Computed values

Q: What does HSE12+SOC give for VAu (P21/m)?
A: The average volume per atom is 15.2 Å³/atom.

Q: What does PBE0 give for lithium hydrosulfide (Ama2)?
A: The average volume per atom is 15.7 Å³/atom.
Measurements on LiSH (Ama2) find a volume of 15.90 Å³/atom (diffraction).

Q: What does PET-MAD-S 1.6 (machine-learned potential) give for ScTlF6 (R-3)?
A: The average volume per atom is 15.3 Å³/atom.

Q: What does r2SCAN give for AgHfGe (P-6m2)?
A: The average volume per atom is 17.8 Å³/atom.

Task: estimate the SOGGA result for aluminum selenide (Cc).
Answer: average volume per atom 24.1 Å³/atom
In the lab, it shows a volume of 24.63 Å³/atom (diffraction).

Task: estimate the HSE06 result for Hf3Zr (P-6m2).
Answer: average volume per atom 22.9 Å³/atom

Task: estimate the HSEsol result for CSi9 (R3m).
Answer: average volume per atom 17.9 Å³/atom

Q: What does r2SCAN+rVV10 give for BaPb2F6 (Immm)?
A: The average volume per atom is 17.8 Å³/atom.

Task: estimate the PET-OMat-S (machine-learned potential) result for palladium(II) selenide (P4_2/mmc) (at 3 GPa).
Answer: average volume per atom 21.5 Å³/atom
When PdSe (P42/mbc) at ambient pressure is measured, the volume is 19.50 Å³/atom (153 K, diffraction).

Q: What does PBEsol give for IrMnSrP2 (I-4m2)?
A: The average volume per atom is 17.2 Å³/atom.

Q: What does r2SCAN+rVV10 give for ZnCo4Cr3 (R-3m)?
A: The average volume per atom is 11.2 Å³/atom.

Q: What does r2SCAN give for iron(II,III) oxide (Fd-3m) (at 5 GPa) (remark: doubtful)?
A: The average volume per atom is 10.5 Å³/atom.
Experiment gives Fe3O4 (Fd-3m) at ambient pressure a volume of 10.57 Å³/atom (diffraction).